Calculated properties

orthorhombic CsSrCO₃F in Amm2, #38 by LC-ωPBE => calculated width of the largest electronic gap close to E_F 11.56 eV, calculated ε(lowest unoccupied) − ε(highest occupied) 11.56 eV
monoclinic MnI₂O₆ in P2₁, #4, N_O (site 6 of 6), x_N = 8.33% by DD-r2SCANH (remark: not the ground state; doubtful) => calculated width of the largest electronic gap close to E_F 2.233 eV
tetragonal MnZn₃Te₄ in P4̄2m, #111, Cu_Zn (site 2 of 2), sublattice concentration 1/12 by hybrid DFT (HSE06) => calculated width of the largest electronic gap close to E_F 1.958 eV, calculated ε(lowest unoccupied) − ε(highest occupied) 0.000 eV, total spin moment per cell 1 μ_B, largest single-site spin moment (m_max) 4.415 μ_B
trigonal ScIn₄AlN₆ in P3m1, #156, Ga_In (site 3 of 4), sublattice concentration 1/16 by HISS => calculated width of the largest electronic gap close to E_F 2.470 eV, calculated ε(lowest unoccupied) − ε(highest occupied) 2.470 eV
chalcopyrite CdGeAs₂, Ir_Ge, sublattice concentration 1/8 by MS2 => calculated width of the largest electronic gap close to E_F 0.239 eV, calculated ε(lowest unoccupied) − ε(highest occupied) 0.000 eV [experimental value: undoped CdGeAs2 (I-42d): band gap 0.53 eV (0 K)]
orthorhombic Zn₂MnPN₄ in Fmm2, #42, Si_P, sublattice concentration 1/4 by r2SCAN+rVV10 => calculated width of the largest electronic gap close to E_F 0.660 eV, calculated ε(lowest unoccupied) − ε(highest occupied) 0.000 eV
InGaN2 in Pm, Zn substituting for In (site 2 of 3), 1 in 6 by hybrid DFT (HSE06) => calculated width of the largest electronic gap close to E_F 1.351 eV, calculated ε(lowest unoccupied) − ε(highest occupied) 0.000 eV [experimental value: In0.5Ga0.5N (alloy, wurtzite, P63mc): band gap 1.75 eV (film, 295 K, optical absorption)]
cubic double perovskite Sr₂AlTaO₆, In_Sr, x_In = 25% by hybrid DFT (HSE06) (remark: doubtful) => calculated width of the largest electronic gap close to E_F 1.455 eV, total spin moment per cell 0.500 μ_B, largest single-site spin moment (m_max) 0.260 μ_B
tetragonal Li₈N₂Te in I4₁md, #109, Se_Te, sublattice concentration 1/4 by hybrid DFT (HSE06) => calculated width of the largest electronic gap close to E_F 3.271 eV, calculated ε(lowest unoccupied) − ε(highest occupied) 3.271 eV
zinc blende BeTe by DFT (PBEsol) => calculated width of the largest electronic gap close to E_F 1.825 eV, calculated ε(lowest unoccupied) − ε(highest occupied) 1.825 eV [experimental value: band gap 2.8 eV]
cubic Mn₂O₃, neutral Hᵢ, 40 atoms per supercell by r2SCAN50 => calculated width of the largest electronic gap close to E_F 2.564 eV, calculated ε(lowest unoccupied) − ε(highest occupied) 2.564 eV, total spin moment per cell 63 μ_B, largest single-site spin moment (m_max) 3.641 μ_B [experimental value: Mn2O3 (Ia-3): band gap 1.4 eV (film, optical absorptance)]
BaSi2 in P4332, Na substituting for Si, 1 in 16 by hybrid DFT (HSE06) => calculated width of the largest electronic gap close to E_F 0.431 eV, calculated ε(lowest unoccupied) − ε(highest occupied) 0.000 eV [experimental value: undoped BaSi2 (Pnma): band gap 1.3 eV]
triclinic La₅NO₂S₄ in P1̄, #2, Ge_N, sublattice concentration 1/4 by DFT (r2SCAN) => calculated width of the largest electronic gap close to E_F 0.728 eV, calculated ε(lowest unoccupied) − ε(highest occupied) 0.402 eV
tetragonal Sn₂TiO₄ in P4₂/mbc, #135, Pt_Sn, sublattice concentration 1/8 by DFT (r2SCAN) => calculated width of the largest electronic gap close to E_F 0.780 eV, calculated ε(lowest unoccupied) − ε(highest occupied) 0.486 eV [experimental value: undoped Sn2TiO4 (P42/mbc): band gap 1.5 eV (powder, surface photovoltage spectroscopy)]
cinnabar-type HgSe by hybrid DFT (HSE06) => calculated width of the largest electronic gap close to E_F 1.474 eV, calculated ε(lowest unoccupied) − ε(highest occupied) 1.474 eV [experimental value: HgSe (F-43m): band gap 0.0 eV (zero-gap material)]
CsRbAuP in Amm2, neutral Au vacancy, 32-atom cell by SCAN+rVV10 (remark: doubtful: the moment doesn't fit the electron count, so bands are partly filled on this k-mesh) => calculated width of the largest electronic gap close to E_F 0.883 eV, calculated ε(lowest unoccupied) − ε(highest occupied) 0.000 eV
orthorhombic CsLi₂H₆N₃ in Cmcm, #63, Cd_Li, x_Cd = 25% by DFT (PBEsol) => calculated width of the largest electronic gap close to E_F 1.661 eV, calculated ε(lowest unoccupied) − ε(highest occupied) 0.000 eV
tetragonal perovskite CsSrCl₃ by M05-2X => calculated width of the largest electronic gap close to E_F 8.914 eV, calculated ε(lowest unoccupied) − ε(highest occupied) 8.914 eV
Y2C3N6 in C2/m, Lu substituting for Y, 1 in 8 by HISS (remark: doubtful: the cell isn't fully relaxed) => calculated width of the largest electronic gap close to E_F 4.146 eV, calculated ε(lowest unoccupied) − ε(highest occupied) 4.146 eV
CsFeMo2O8 in P-3, neutral Fe-on-Mo antisite, 36-atom cell by evGW@r2SCAN (remark: not the ground state) => calculated width of the largest electronic gap close to E_F 4.730 eV, calculated ε(lowest unoccupied) − ε(highest occupied) 4.730 eV
monoclinic CsLiHgSe₂ in C2/m, #12, neutral V_Se, 30 atoms per supercell by DD-PBE0 => calculated width of the largest electronic gap close to E_F 3.050 eV, calculated ε(lowest unoccupied) − ε(highest occupied) 3.050 eV
CdMn2Br6, neutral Mn vacancy in a sheet, 36-atom cell by hybrid DFT (HSE06) => calculated width of the largest electronic gap close to E_F 3.074 eV, calculated ε(lowest unoccupied) − ε(highest occupied) 0.110 eV, total spin moment per cell 33 μ_B, largest single-site spin moment (m_max) 4.636 μ_B
monoclinic Ag₂HgSiSe₃Te in Cm, #8, S_Se (site 2 of 2), sublattice concentration 1/12 by DFT (r2SCAN) => calculated width of the largest electronic gap close to E_F 0.320 eV, calculated ε(lowest unoccupied) − ε(highest occupied) 0.320 eV
Mg2PN3 in Cmc21, Se substituting for N (next to 2 P), 1 in 18 by DFT-LDA => calculated width of the largest electronic gap close to E_F 2.425 eV, calculated ε(lowest unoccupied) − ε(highest occupied) 0.028 eV [experimental value: undoped Mg2PN3 (Cmc21): band gap 5.0 eV (powder, diffuse reflectance)]
CuZrBr6 in C2, neutral Br vacancy (next to 1 Cu), 32-atom cell by BEEF-vdW => calculated width of the largest electronic gap close to E_F 1.704 eV, calculated ε(lowest unoccupied) − ε(highest occupied) 0.029 eV
Ca2SnTe3 in C2/m, Bi substituting for Sn, 1 in 5 by hybrid DFT (HSE06) => calculated width of the largest electronic gap close to E_F 1.149 eV, calculated ε(lowest unoccupied) − ε(highest occupied) 0.000 eV
trigonal ordered GaTe₀.₅Se₀.₅ in P3m1, #156, neutral V_Se (site 3 of 3), 36 atoms per supercell by r2SCAN+D4 => calculated width of the largest electronic gap close to E_F 0.332 eV, calculated ε(lowest unoccupied) − ε(highest occupied) 0.332 eV [experimental value: GaTe0.5Se0.5 (alloy, monoclinic, C2/m): band gap 1.8 eV (nanostructure, photoluminescence)]
MgCdZnO3 in C2/m, neutral Cd-on-Mg antisite, 36-atom cell by hybrid DFT (HSE06) => calculated width of the largest electronic gap close to E_F 2.167 eV, calculated ε(lowest unoccupied) − ε(highest occupied) 2.167 eV
orthorhombic RbCa₂Cl₅ in Immm, #71, neutral Oᵢ, 32 atoms per supercell by DFT (r2SCAN) => calculated width of the largest electronic gap close to E_F 4.459 eV, calculated ε(lowest unoccupied) − ε(highest occupied) 4.459 eV
trigonal ordered In₀.₂₅Al₀.₇₅As in P3m1, #156 by hybrid DFT (HSE06) => calculated width of the largest electronic gap close to E_F 1.839 eV, calculated ε(lowest unoccupied) − ε(highest occupied) 1.839 eV
trigonal ordered Mg₀.₅Zn₀.₅S₀.₆₂₅Te₀.₃₇₅ in P3m1, #156 by HISS => calculated width of the largest electronic gap close to E_F 1.371 eV, calculated ε(lowest unoccupied) − ε(highest occupied) 1.371 eV
RbGaBr6 in P1, Te substituting for Br (site 3 of 6), 1 in 18 by GAM => calculated width of the largest electronic gap close to E_F 0.852 eV, calculated ε(lowest unoccupied) − ε(highest occupied) 0.314 eV